Computed values

| Crystal | Space group | System | expt. | Functional | Remark | Result |
|---|---|---|---|---|---|---|
| TaW$_2$Ti$_4$Cr$_2$ | C2/m, #12 | - | - | PBEsol | without LO-TO splitting | highest zone-center phonon 275 cm⁻¹ |
| La$_4$RhAg$_3$ | Pmm2, #25 | (100) plane strained biaxially by -0.75% | - | r²SCAN | - | volume 27 Å³ per atom |
| Li2YAsO4 | P2/m | - | - | HSE06 | doubtful: it includes the strain energy of another functional's geometry | formation energy -2.1 eV per atom |
| C$_{18}$H$_{10}$Cl$_2$N$_2$O$_4$ | P2$_1$/c, #14 | at 4 GPa | - | r2SCAN+D3(BJ) | - | lowest optical phonon at the zone centre (negative if imaginary) 55.14 cm⁻¹ |
| Ta$_3$Ge | I-4, #82 | (001) plane strained biaxially by -1.5% | - | PBEsol | - | density of states within about 0.4 eV of the Fermi level 0.639 states/eV per atom; energy relative to the unstrained cell 8.891 meV/atom; mean in-plane stress, positive in tension -5.673 GPa |
| Ru2IrO6 | P-3m1 | - | - | r2SCAN+SOC | - | density of states within about 0.2 eV of the Fermi level 0.359 states/eV per atom |
| zircon-type uranium(IV) silicate | - | - | - | PBEsol+U | - | largest spin moment on one atom 2.018 μB |
| Ba2CdAs2 | Ibam | on the lattice of Ba2MgAs2 | - | GLLB-SC | - | theoretical band gap 1.7 eV |
| PbZrO3 | Amm2 | +3% shear strain between [100] and [010] | - | mBJ | - | hole mass (harmonic mean over directions) 0.711 m_e |
| NbWSn$_2$Te$_8$ | Pmm2, #25 | - | - | OFR2 | - | theoretical band gap 0.0 eV |
| Hf$_2$MnNi$_3$ | R-3m, #166 | collinear uudd ordering | - | r²SCAN | doubtful | energy relative to the parallel start 139.5 meV per Mn atom |
| Sc$_2$TaCo | Imm2, #44 | - | - | HSE06 | - | formation energy 0.1 eV per atom |
| Li$_8$Se$_3$SO$_{16}$ | P2, #3 | - | - | PBEsol | without LO-TO splitting | highest zone-center phonon 1115 cm⁻¹ |
| CaCoF$_5$ | Immm, #71 | - | - | SevenNet-0 (machine-learned potential) | - | elastic Debye temperature 381.0 K |
| IrCo$_3$ | Imm2, #44 | (001) plane strained biaxially by +1.6% | - | MACE-MPA-0 (machine-learned potential) | - | energy relative to the unstrained cell 8.189 meV/atom; mean in-plane stress, positive in tension 6.602 GPa |
| double perovskite Ca₂CoWO₆ | - | spins ferromagnetic | - | PBEsol | - | largest spin moment on one atom 2.544 μB |
| NaO$_2$Cl | C2/c, #15 | - | - | r²SCAN | - | theoretical smallest direct gap 2.960 eV |
| tellurium dioxide (TeO$_2$) | P4$_2$/mbc, #135 | - | TeO2 (alpha-TeO2 (paratellurite), P41212): smallest direct gap = 3.79 eV (powder, diffuse reflectance spectroscopy) | HSE06+D3(BJ) | - | theoretical smallest direct gap 4.791 eV; median energy of the optical transitions 7.796 eV |
| YPd$_4$Cu$_2$Si | R-3m, #166 | - | - | r2SCAN+D3(BJ)-ATM+SOC | - | density of states within about 0.2 eV of the Fermi level 0.439 states/eV per atom |
| yttrium oxytelluride (Y$_2$O$_2$Te) | I4/mmm, #139 | - | - | r²SCAN | - | static dielectric constant 23 |
| SrScS$_2$ | R-3m, #166 | - | - | HSE12s | - | elastic Debye temperature 439.9 K |
| Ti$_3$VAl$_2$N$_2$ | P-6m2, #187 | - | - | HSE06 | - | density of states within about 0.4 eV of the Fermi level 0.367 states/eV per atom |
| scheelite-type scandium vanadate | - | (001) plane strained biaxially by +0.5% | unstrained ScVO4 (I41/amd): optical gap = 3.49 eV (77 K, lowest band of the luminescence excitation spectrum) | HSE06 | - | theoretical smallest direct gap 4.068 eV; energy relative to the unstrained cell 0.483 meV/atom; mean in-plane stress, positive in tension 1.691 GPa |
| Hf$_2$V$_3$Rh | R-3m, #166 | (0001) plane strained biaxially by -1% | - | HSE06 | - | theoretical band gap 0.0 eV |